First-principles data

Compound	Space group	System	experiment	Method	Remark	Ionization energy [eV]
zinc-blende AlP	F-43m	(110) surface, 3.9 Å film	-	PBEsol	-	6.0
Al2NP(11-20)	#156	3.5 Å film	-	LDA	-	5.8
Li2CN2(100)	#139	7.4 Å film	-	PBE	-	5.0
Al6Te2SSe3	-	sheet	-	PBE	doubtful	5.6
cadmoselite (CdSe)	-	(10-10) surface, 3.7 Å film	CdSe (wurtzite, P63mc): ionisation energy = 6.5 eV	PBEsol	-	5.6
GaAlNAs(11-20)	#156	5.4 Å film	-	r²SCAN	-	5.3
1T-HfS2	#164	isolated sheet, 1 layer	-	PBE+D3(BJ)	-	6.3
RbBr	-	thin film exposing the (001) face, about 10 Å thick, with Cs for the outermost Rb	-	HSE06	-	6.3
1T-HfSe2	#164	isolated sheet, 4 layers	-	LDA	-	5.5
Ga2TeS	-	isolated sheet	-	PBE+D4	doubtful	5.6
Sb2SeTe2	#6	isolated sheet, 1 layer	-	PBE+D3(BJ)	doubtful	5.1
SiSn(110)	#216	10.6 Å film, hydrogen-capped	-	HSE06@PBE	-	4.8
Si2N2O(010)	#36	8.3 Å film	-	PBE	-	6.5
CdHgSSe(11-20)	#160	6.3 Å film	-	PBE+D3	-	5.5
CdSb2(100)	#33	22.7 Å film	-	PBE	-	4.4
HfZrS4	#12	isolated sheet, 1 layer	-	r2SCAN+rVV10	-	6.7
Bi3SbTe6	-	neutral Vac_Te defect (site 1 of 6) in a sheet, 20-atom cell	-	PBE	-	4.8
hexagonal La2O2S(10-11)	-	6.2 Å film	-	LDA	-	5.0
CoCrCl6	-	isolated sheet	-	PBEsol	-	6.4
SiO2(100)	#33	5.1 Å film	SiO2 (amorphous): ionisation energy = 9.4 eV	PBE	-	8.4
ferruccite (NaBF4)	Cmcm	(001) surface, 3.5 Å film	-	PBE	-	9.0
TiSiO4(010)	#65	9.5 Å film	-	LDA+U	-	7.6
scheelite ThGeO4(001)	-	14.3 Å film	-	HSE06	-	7.9
2H-WSSe	P63mc	sheet, 3 layers	-	HSE06	doubtful	4.1
Ga2AlSbAs2	Imm2	(100) surface, 4.1 Å film	-	RPBE	-	4.7
wurtzite MgO	P63mc	(10-10) surface, 5.7 Å film	MgO (Fm-3m): ionisation energy = 6.7 eV (MIES)	LAK	-	5.9
ZnTe	F-43m	(110) surface, 10.9 Å film	ionisation energy = 5.76 eV ((110) face)	LDA	-	5.4
CaGeN2	I-42d	(110) surface, 3.8 Å film	-	PBE+D3(BJ)	-	4.1
thortveitite-type In2Ge2O7(110)	#12	5.3 Å film	-	LDA	-	7.6
Li3Cl2I(100)	#139	3.9 Å film	-	PBEsol	-	5.4
GeSi3(100)	#42	9.7 Å film, hydrogen-capped	-	PBEsol	-	4.6
CdHg2SeTe2(11-20)	#156	4.6 Å film	-	PBE	-	5.3